Calculated properties

orthorhombic AlNTi3 (space group Cmcm, orthorhombic)
functional: r²SCAN
volume: 13.8 Å³/atom

tetragonal F6LuNaTl2 (space group I4/m, tetragonal)
functional: HSE06
volume: 17.5 Å³/atom

hexagonal Sn2TcZr6 (space group P-62m, hexagonal)
functional: r²SCAN
volume: 21.9 Å³/atom

tetragonal ordered SmMg1.5Cd0.5 (space group P4/mmm, tetragonal)
functional: r²SCAN
volume: 26.4 Å³/atom

orthorhombic F5Pb2Tl (space group Cmcm, orthorhombic)
functional: r²SCAN
volume: 18.4 Å³/atom

Ruddlesden-Popper Co2O7Sr3
functional: r²SCAN+U
volume: 12.4 Å³/atom

trigonal Cl6ReV (space group P-31m, trigonal)
functional: r²SCAN+U+rVV10
volume: 23.9 Å³/atom

monoclinic AlNaP2Sr (space group P21/c, monoclinic)
functional: PBE
volume: 23.4 Å³/atom

SrSmNiO4 (space group I4mm)
functional: PBE
volume: 12.6 Å³/atom

FeNbO4 (space group I41md)
functional: r²SCAN+U
volume: 11.2 Å³/atom
experiment: FeNbO4 (P2/c): volume 10.82 Å³/atom (diffraction)

monoclinic CoMgO6Sm2 (space group P21/c, monoclinic)
functional: r²SCAN+U
volume: 11.1 Å³/atom

K2CuNbSe4 (space group Fddd)
functional: r²SCAN+rVV10
volume: 28.4 Å³/atom

MgCoSi (space group Pnma)
functional: r²SCAN
volume: 13.7 Å³/atom

rhombohedral Cl2SiY2 (space group R-3m, rhombohedral)
functional: r²SCAN+rVV10
volume: 26.1 Å³/atom

PaCo2Si2 (space group P4/nmm)
functional: r²SCAN
volume: 14.3 Å³/atom

HfMoO4(TeO3) (space group P3)
functional: r²SCAN+D4
volume: 18.3 Å³/atom

cubic cesium manganese ferrocyanide (Cs2MnFe(CN)6) (space group Fm-3m, cubic)
functional: r²SCAN+rVV10
volume: 17.8 Å³/atom

Ca2PtAu (space group P4/mmm)
functional: r²SCAN
volume: 22.2 Å³/atom

Rb2NaAs7 (space group R3)
functional: HSEsol
volume: 33.5 Å³/atom

orthorhombic As2KTe (space group Pnma, orthorhombic)
functional: r²SCAN+rVV10
volume: 32.8 Å³/atom

EuAuSb (space group P63/mmc)
functional: PBE
volume: 27.1 Å³/atom
experiment: volume 26.70 Å³/atom (diffraction)

tetragonal Ge2Pd2Rb (space group I4/mmm, tetragonal)
functional: r²SCAN
volume: 24.4 Å³/atom

orthorhombic Cl6LuY (space group Amm2, orthorhombic)
functional: r²SCAN
volume: 24.6 Å³/atom

Cs4Cr6S7 (space group Amm2)
functional: r²SCAN+rVV10
volume: 26.5 Å³/atom

cubic ordered Zr0.5Ti0.5F3 (space group Fm-3m, cubic)
functional: r²SCAN+U
volume: 17.6 Å³/atom
experiment: volume 17.29 Å³/atom (diffraction)

bcc tungsten, non-spin-polarized
functional: r²SCAN
volume: 15.9 Å³/atom
experiment: W (Im-3m): volume 15.85 Å³/atom (diffraction)

tetragonal ClNa3O4W (space group P4/nmm, tetragonal)
functional: r²SCAN
volume: 16.4 Å³/atom
experiment: volume 16.83 Å³/atom (293 K, diffraction)

triclinic Ge5IrLi10O18 (space group P1, triclinic)
functional: r²SCAN
volume: 9.0 Å³/atom

monoclinic AuBi2ClS3 (space group Cm, monoclinic)
functional: vdW-DF3-opt2
volume: 29.4 Å³/atom

tetragonal ClF2In (space group P42/mnm, tetragonal)
functional: r²SCAN+rVV10
volume: 17.2 Å³/atom

LiVO3 (space group R3c)
functional: r²SCAN
volume: 9.4 Å³/atom

tetragonal F5NiRb3 (space group P4/mmm, tetragonal)
functional: r²SCAN+U
volume: 17.8 Å³/atom